* CuZnS₂ (space group P3m1): PET-MAD-S 1.6 (machine-learned potential) cell volume per atom 18.5 Å3/atom
* Re₃N (space group P-6m2), +2% biaxial strain parallel to (11-20): PET-OMAD-S (machine-learned potential) cell volume per atom 12.4 Å3/atom
* ScTaO4 (space group Cmc21), +3% biaxial strain in the (001) plane, other dimensions held: DFT (PBEsol) E(ε) − E(0) 22.30 meV/atom, average in-plane stress (tensile positive) 9.671 GPa
* MgInAlO4 (space group R3m): RPBE hole effective mass mh* harmonically averaged over directions 2.620 m_0
* LiCuF₂ (space group P4/mmm): SevenNet-0 (machine-learned potential) (remark: doubtful: it relaxed to a cell whose proportions differ from the given one's by over 8%) c44 19.75 GPa, ν_VRH 0.408, longitudinal wave speed cL in a polycrystal 4.615 km s⁻¹, polycrystalline transverse sound velocity 1.823 km s⁻¹, θD from the mean sound velocity 282.0 K
* ordered W₀.₅Mo₀.₅N (space group P6₃/mmc): DFT-LDA c33 862.4 GPa, c44 239.0 GPa
* Ba₂SrIrO₆ (space group Fm-3m), uniaxially strained by -3% along [001]: DFT (PBEsol) (remark: not the ground state) cell volume per atom 15.2 Å3/atom; vs measured: unstrained Ba2SrIrO6 (R-3m): volume 15.63 Å³/atom (298 K, diffraction)
* PAsO4 (space group Pnma), -2.4% biaxial strain in the (001) plane: r²SCAN+rVV10 lowest zone-center optical phonon frequency (negative if imaginary) 49.34 cm⁻¹
* BiCuSeO (space group P4/nmm), -1% biaxial strain parallel to (110): DFT (PBEsol) cell volume per atom 16.7 Å3/atom
* VFeO₃ (space group R3), in the CrFeO₃ lattice: DFT (PBE) magnetic moment per atom 0.00 μB per atom; vs measured: unstrained VFeO3 (phase not stated): saturation moment per atom 0.03 μB (4.2 K, at 11 kG, weak net moment, vibrating coil magnetometer)
* ZrHf₂O₆ (space group C222): DFT (PBEsol) θD from the mean sound velocity 193.3 K
* Cd₄Zn₃Te₇ (space group Imm2): TPSS cell volume per atom 32.7 Å3/atom